According to PBEsol, a Mg_Zn (q = 0) center in Mg4ZnO5 (R-3m) (40-atom cell, from the pure elements) has a defect formation energy of -2.92 eV.
According to r2SCAN+D4, strontium disilicide (SrSi2) (P4332) has a volume of 23.1 Å³ per atom. Experiment gives it a volume of 23.04 Å³/atom (diffraction).
At the PBE level, a neutral Sr vacancy (4-fold site) in Sr5Si3 (Fmmm) (32-atom cell) shows a density of states within about 0.4 eV of the Fermi level of 0.594 states/eV per atom.
According to WC, a (101)-oriented surface of L10 PdPt (11.4 Å film) (remark: doubtful: it includes the strain energy of another functional's geometry) has a surface energy of 1.79 J/m².
At the LDA level, SnGeSe2 (Pmc21) shows a computed smallest direct gap of 0.829 eV.
At the PET-OMat-S (machine-learned potential) level, SnGeSi14 (Cm) shows a volume of 21.4 Å³ per atom.
According to revPBE, an In_Ag (q = 0) center (site 1 of 4) in Ag6InSn (Pmm2) (32-atom cell) has a density of states within about 0.4 eV of the Fermi level of 0.324 states/eV per atom.
At the PBEsol level, Y2Sc2InN5 (C2/m) shows a lowest optical phonon at the zone centre (negative if imaginary) of 96.41 cm⁻¹.